Q: What does AM05 give for 3C-SiC in F-43m, No. 216?
A: The unit cell dimension a is 4.356 Å.
Experiment gives it a = 4.35 Å (β, cubic).

Task: estimate the optB86b-vdW result for 1T-ZrSe2 in P-3m1, No. 164.
Answer: calculated VBM–CBM gap 0.2 eV
In experiments on it, the band gap is 1.2 eV (1T).

Q: What does HSE06 give for tetragonal Mo5Si3?
A: The unit cell dimension a is 9.626 Å and the unit-cell edge length c is 4.843 Å.
Experimentally, it has a = 9.648, c = 4.913 Å (W5Si3 type).

Q: What does HSE06 give for KSi2P3 in C2/c, No. 15?
A: The unit cell dimension a is 10.143 Å, the b lattice parameter is 10.143 Å, the unit-cell edge length c is 21.248 Å and the unit-cell angle β is 96.87 degrees.